Calculated properties

Formula & Symmetry & Case & Functional & Remark & Theoretical VBM–CBM gap [eV] & experiment \\
\hline
Bi8Te9 & R-3m & (0001)-plane biaxial strain: +2%, cell clamped out of plane & r2SCAN+rVV10 & - & 0.00 & - \\
Cs2PbSe3 & Cmcm & - & HSE06 & doubtful: the step to a band edge, which was taken from another method's bands, may not hold here & 0.00 & - \\
Ru3Ir2Co & C2/m & - & PBEsol & - & 0.00 & - \\
Pb2HfTiO6 & P4mm & +1.6% biaxial strain in the (110) plane & r2SCANh & - & 3.58 & - \\
BaSrTiSnO6 & Pmmm & +2.4% biaxial strain in the (100) plane & LDA & - & 2.49 & - \\
SrBiCuS3 & Cmcm & - & HSE06 & - & 2.33 & - \\
Mo2WO9 & P-3m1 & - & HSE06 & - & 1.07 & - \\
RbMg4ScAs4 & P2/m & +2% isotropic strain within the (001) plane & HSE03 & - & 1.02 & - \\
Pb3Ti2SnO9 & Cm & - & r2SCAN+rVV10 & - & 2.70 & - \\
ordered W0.5Mo0.5Se2 & P-6m2 & - & GFN1-xTB (tight binding) & - & 1.10 & W0.5Mo0.5Se2 (monolayer, P63/mmc): optical gap = 1.63 eV (monolayer, 12 K, photoluminescence) \\
Sr2ZrSnS6 & P-3m1 & at 4.5 gigapascals & HSE06 & - & 0.98 & - \\
ScCu2AlO4 & P2/m & - & B3LYP & - & 3.91 & - \\
Pb3S2Se & Immm & -1.5% [100] uniaxial strain & PBEsol & doubtful: the gap is so narrow that the bands may be crossed or inverted & 0.04 & - \\
HgBr (mercurous bromide) & I4/mmm & - & LDA (VWN) & - & 1.71 & - \\
wurtzite gallium phosphide & P63mc & - & GW (G₀W₀@PBE) & - & 1.90 & GaP (P63mc): band gap = 2.19 eV (nanostructure, film, 10 K, photoluminescence excitation) \\
MgPt2In3 & R3m & - & PBEsol & - & 0.00 & - \\
ScInGa2O6 & R3 & (0001)-plane biaxial strain: +1.5%, cell clamped out of plane & PBE & - & 2.68 & - \\
ordered In0.5Al0.5P & R3m & at 8 gigapascals & PBEsol & - & 1.06 & In0.5Al0.5P (zincblende random alloy, F-43m): smallest direct gap = 2.6 eV (film, low-temperature optical absorption) \\
ZrTiSi2 & P21/m & +3% biaxial strain in the (100) plane, other dimensions held & PBEsol & - & 0.00 & - \\
Mg6CdZnO8 & P4/mmm & - & HSE06 & - & 2.94 & - \\
Sc2Ge2S5 & P-3m1 & - & PBEsol & - & 0.85 & - \\
MoWO6 & P4mm & +1.5% uniaxial strain along [100] & PBE & - & 0.18 & - \\
Y5Pb3 & P63/mcm & +1% isotropic strain within the (10-10) plane & LDA & - & 0.00 & - \\
ScNbO4 (scandium niobate) & P-4m2 & at 20 gigapascals & HSE06 & - & 3.31 & ScNbO4 (monoclinic wolframite-type, P2/c) at ambient pressure: band gap = 4.8 eV (powder, UV-vis diffuse reflectance) \\
SrLi4CTe & R3m & - & r2SCANh & - & 0.57 & - \\
ordered Sn0.25Ge0.75O2 & P2 & -1% [001] uniaxial strain & HSE06@PBE & - & 3.46 & - \\
In4GaAlN6 & Cm & -3.6% [100] uniaxial strain & HSE06@PBE & - & 1.53 & - \\
Si2CGe & P3m1 & -0.5% biaxial strain in the (0001) plane & PBE & - & 0.00 & - \\
CaHCl & P4/nmm & on the lattice of SrHCl & GW (G₀W₀@LDA) & - & 5.83 & - \\
BaPbSn2O6 & Amm2 & +1% isotropic strain within the (001) plane & HSE06 & - & 2.54 & - \\
tetrataenite (NiFe) & - & +1.5% isotropic strain within the (100) plane & PBE & - & 0.00 & - \\
MgCdHg3ZnTe6 & P1 & +3.6% [010] uniaxial strain & LDA & doubtful: the gap is so narrow that the bands may be crossed or inverted & 0.04 & - \\